Calculated properties

formula	space group	theory	volume at 300 K from a machine-learned potential including vibrational effects [Å³ per atom]	measured
PdAu	R-3m, rhombohedral	a learned potential, at 300 K with vibrations, on a structure that the potential relaxed and DFT didn't	15.77	-
Ba<sub>4</sub>Hf<sub>3</sub>O<sub>10</sub>	I4/mmm, tetragonal	a learned potential, at 300 K with vibrations, on a structure that the potential relaxed and DFT didn't	15.44	-
CuAlTeS	Cc, monoclinic	a learned potential, at 300 K with vibrations, on a structure that the potential relaxed and DFT didn't	22.48	-
Hf<sub>3</sub>ZrN<sub>4</sub>	Pm-3m, cubic	a learned potential, at 300 K with vibrations, on a structure that the potential relaxed and DFT didn't	11.71	-
Ba<sub>3</sub>In<sub>2</sub>O<sub>6</sub>	I4/mmm, tetragonal	a learned potential, at 300 K with vibrations, on a structure that the potential relaxed and DFT didn't	17.23	volume 17.33 Å³/atom (diffraction)
lithium strontium phosphate	P6<sub>1</sub>, hexagonal	a learned potential, at 300 K with vibrations, on a structure that the potential relaxed and DFT didn't	12.68	-
CuAl<sub>5</sub>S<sub>8</sub> thiospinel	-	a learned potential, at 300 K with vibrations, on a structure that the potential relaxed and DFT didn't	17.56	-
ZnAlPS	R3m, rhombohedral	a learned potential, at 300 K with vibrations, on a structure that the potential relaxed and DFT didn't	20.07	-
HfTa<sub>3</sub>C<sub>4</sub>	Pm-3m, cubic	a learned potential, at 300 K with vibrations, on a structure that the potential relaxed and DFT didn't	11.40	-
HfTa<sub>2</sub>B<sub>4</sub>	Immm, orthorhombic	a learned potential, at 300 K with vibrations, on a structure that the potential relaxed and DFT didn't	10.70	-
Hf<sub>3</sub>GeO<sub>8</sub>	I-42m, tetragonal	a learned potential, at 300 K with vibrations, on a structure that the potential relaxed and DFT didn't	10.79	-
ScNiSi	Pnma, orthorhombic	a learned potential, at 300 K with vibrations, on a structure that the potential relaxed and DFT didn't	14.83	volume 14.81 Å³/atom (diffraction)
Zn<sub>4</sub>SeS<sub>3</sub>	I-42m, tetragonal	a learned potential, at 300 K with vibrations, on a structure that the potential relaxed and DFT didn't	20.49	-
zircon-type ZrSiO<sub>4</sub>	-	a learned potential, at 300 K with vibrations, on a structure that the potential relaxed and DFT didn't	10.87	volume 10.94 Å³/atom (diffraction)
Mg2GaSbN4	Pc	a learned potential, at 300 K with vibrations, on a structure that the potential relaxed and DFT didn't	12.90	-
SrCeN<sub>2</sub>	R-3m, rhombohedral	a learned potential, at 300 K with vibrations, on a structure that the potential relaxed and DFT didn't	17.02	volume 17.00 Å³/atom (diffraction)